Simulation summary

At the r²SCAN level, hexagonal C3MoSi2 (space group P63mc) (remark: doubtful: it includes the strain energy of another functional's geometry) shows a formation energy of 0.03 eV/atom.
At the r²SCAN level, Sn2Ge3Si3 (space group Pm) shows a formation energy of 0.11 eV/atom.
At the DFT-LDA level, tetragonal S2SeZn3 (space group I-4m2) shows a hole mass (harmonic mean over directions) of 0.306 m_e.
At the GGA-PBEsol level, trigonal Co2NiSi4Ti2 (space group P3m1) (+0.75% biaxial strain in the (11-20) plane) shows a volume of 13.8 Å³/atom.
At the vdW-DF-C09 level, AlN (space group F-43m) shows a volume of 10.6 Å³/atom. Measurements on AlN (P63mc) find a volume of 10.43 Å³/atom (diffraction).
According to DFT-LDA, monoclinic GeSi3Ti4 (space group P2/m) (+1.6% uniaxial strain along [001]) has a density of states within about 0.2 eV of the Fermi level of 0.526 states/eV per atom.
At the GGA-PBEsol level, wurtzite cadmium sulfide (-1.6% uniaxial strain along [11-20]) shows a mean transverse strain of 0.573 %.
According to GGA-PBEsol, MgZnO2 (space group Ima2) (+0.75% uniaxial strain along [010]) has an electron effective mass of 0.25 m_e.